DFT-r2SCAN predicts that the point defect Ca_Mg in MgSnPAs in I2_12_12_1 (1 in 10) has a cell parameter a of 6.001 Å, a unit-cell edge length b of 6.075 Å, a cell parameter along the c axis of 11.71 Å, a mean distance between the dopant and its 4 nearest neighbours of 2.794 Å and a change in cell volume per atom of 1.506 %. AM05 predicts that the point defect In_Sb⁰ (site 3 of 6) in In3Ga4AsSb6 in Cm (42-atom cell, from the pure elements) (remark: doubtful: it includes the strain energy of another functional's geometry) has a defect formation enthalpy ΔH_f of 1.26 eV. DFT-r2SCAN predicts that Mg15CdRh8 in Imm2 has an electronic DOS in a window of about ±0.4 eV centered on the Fermi energy of 0.384 states/eV per atom. DFT-r2SCAN gives a neutral In vacancy (4-fold site) in MgIn5Se8 in I-4m2 (28-atom cell) an electronic DOS in a window of about ±0.4 eV centered on the Fermi energy of 0.537 states/eV per atom. SOGGA gives Au3Ag2In2 in C2/m an electronic DOS in a window of about ±0.2 eV centered on the Fermi energy of 0.314 states/eV per atom. PET-OMAD-S (machine-learned potential) predicts that Rb2AuCuTe2 in C2/m has an atomic volume of 38.0 Å^3/atom. MS1 gives Ti3Cr3Si2 in R32 (remark: doubtful: it includes the strain energy of another functional's geometry) an energy relative to the composition-weighted average of Ti3Si and Cr3Si in their Pm-3n forms of 45.51 meV atom⁻¹. DFT-r2SCAN predicts that the (11-20) surface of CdSnO3 in R3c (8.3 Å film) has a surface energy per unit area of 1.34 J/m². PBEsol+DMFT predicts that the point defect Co_Ni in NiAl7 in Fm-3m (1 in 4) has a largest long-lived d-shell local moment in the paramagnetic state of 0.177 μ_B and a max. d-shell μ_inst of 1.399 μ_B. PET-OMAD-S (machine-learned potential) predicts that the point defect Va_Al⁰ in V5Al2C3 in R-3m (40-atom cell, from the pure elements) has a defect formation enthalpy ΔH_f of 2.66 eV. DFT-HSE06 predicts that Cr12GaSn2 in I4/m has an E_form of 0.95 eV/atom. DFT-HSE06 predicts that AgVO3 in C2/c (remark: doubtful: this method may have relaxed the cell to another structure than the given one) has a cell parameter a of 10.89 Å, a unit-cell edge length b of 10.63 Å and a cell parameter along the c axis of 5.787 Å. In experiments on it, a = 10.437, b = 9.897, c = 5.532 Å (X-ray diffraction, on the paper's own axes). DFT-r2SCAN gives MgLa3Al in Cmcm an atomic volume of 30.6 Å^3/atom. PBEsol+U predicts that Sr2Zn3O5 in Immm has a calculated band gap of 0.96 eV. rVV10 predicts that Sn2Se3 in P-3m1 has a C33 of 57.30 GPa, a C44 of 8.91 GPa and a Hill-averaged Poisson ratio of 0.351. DFT-PBEsol predicts that a neutral Ga-on-P antisite (next to 4 Al) in Ga2Al3P3Sb2 in Imm2 (30-atom cell, from the pure elements) (remark: doubtful: it relaxed to a cell whose proportions differ from the given one's by over 8%) has a defect formation enthalpy ΔH_f of 2.56 eV.